Simulation summary

Task: estimate the r2SCAN+rVV10 result for the Sr-Ni compound SrNi₅ [P6/mmm, no. 191] (remark: doubtful: it includes the strain energy of another functional's geometry).
Answer: formation energy 0.0 eV/atom

Task: estimate the LDA result for a two-dimensional (2D) nanosheet of GeI₂.
Answer: lowest optical phonon at the zone centre (negative if imaginary) 86.69 cm⁻¹

Task: estimate the r2SCAN+D3(BJ) result for antifluorite Li₂O (+1.2% (001) biaxial strain) (remark: doubtful; without LO-TO splitting).
Answer: highest zone-center phonon 563 cm-1
In experiments on unstrained Li2O (antifluorite, Fm-3m), the highest zone-centre phonon is 520 cm⁻¹ (powder, Raman spectroscopy).

Task: estimate the MACE-MPA-0 (machine-learned potential) result for Sr₂TiCoO₆ (strontium titanium cobalt oxide) [P4/mmm, no. 123].
Answer: volume 12 Å³/atom

Q: What does PBE give for the Y-Ni-Bi compound YNiBi [F4̄3m, no. 216] (at the lattice parameters of YPdBi) (remark: without LO-TO splitting)?
A: The highest zone-center phonon is 140 cm-1.

Task: estimate the PBEsol result for V₂WCrN₂ (vanadium tungsten chromium nitride) [P4mm, no. 99] (at the lattice parameters of Nb₂WCrN₂) (remark: doubtful).
Answer: calculated band gap 0.0 eV

Q: What does SevenNet-0 (machine-learned potential) give for SnGe₇ (tin germanide) [P3m1, no. 156]?
A: The volume is 25 Å³/atom.

Q: What does GFN1-xTB (tight binding) give for Ge₅Si₇ [P3m1, no. 156]?
A: The lowest optical phonon at the zone centre (negative if imaginary) is 40.39 cm⁻¹.

Q: What does PBE give for Pt2Si3 [P63/mmc] (remark: without LO-TO splitting)?
A: The highest zone-center phonon is 331 cm-1.

Task: estimate the PET-OMat-S (machine-learned potential) result for InAlNSb [P3m1] (+1% uniaxial strain along [0001]).
Answer: energy relative to the unstrained cell 0.804 meV/atom and uniaxial stress, positive in tension 1.145 GPa

Q: What does PBE give for KSbSe₂ [P2/c, no. 13]?
A: The lattice constant a is 6.683 Å, the lattice constant b is 6.630 Å, the lattice constant c is 13.54 Å, the density is 3.823 g/cm³, the mean distance to the nearest neighbour is 2.774 Å and the β of the conventional cell is 112.5 °.

Q: What does PBEsol give for NaLaTi₂O₆ (sodium lanthanum titanium oxide) [P4/mmm, no. 123] ([010] axis strained uniaxially by -1.2%)?
A: The lattice constant a is 3.839 Å, the lattice constant c is 7.828 Å, the density is 5.091 g/cm³, the mean distance to the nearest neighbour is 2.074 Å, the shortest distance from La to its first shell of neighbours is 2.642 Å and the longest distance from La to its first shell of neighbours is 2.737 Å.

Q: What does PET-OMAD-S (machine-learned potential) give for As₃Ga₇N₄ [R3m, no. 160] (remark: without LO-TO splitting)?
A: The highest zone-center phonon is 608 cm-1.

Q: What does SevenNet-l3i5 (machine-learned potential) give for CaO₄Se [F4̄3m, no. 216]?
A: The formation energy is -1.2 eV/atom.
In the lab, CaO4Se (phase not stated) shows a formation enthalpy of -1.935 eV/atom.

Q: What does r²SCAN give for SrCd₂Ge₂ (strontium cadmium germanide) [I4/mmm, no. 139]?
A: The volume is 24 Å³/atom.
As measured, SrCd2Ge2 (I4/mmm) has a volume of 24.18 Å³/atom (diffraction).

Task: estimate the PBE result for hcp Re [P63/mmc].
Answer: volume 15 Å³/atom
In the lab, it shows a volume of 14.71 Å³/atom (diffraction).